DFT results

ZrTa3C4 (P21/m), neutral Ta vacancy (site 2 of 3), 32-atom cell, from the pure elements
functional: DFT (PBE)
defect formation energy: 4.79 eV

pyrite-type PdSe2, selenium-site bromine (Br_Se), 1 in 16
functional: DFT (PBE)
density of states within about 0.4 eV of the Fermi level: 0.592 states/eV per atom

orthorhombic LaScO3 (Pnma), (100) surface, 5.8 Å film
functional: B3LYP
computed smallest direct gap: 5.009 eV
experiment: bulk LaScO3 (Pnma): band gap = 6.0 eV (onset of optical conductivity)

P, Ge substituting for P in a sheet, 1 in 32
functional: MS2
ionization potential: 6.04 eV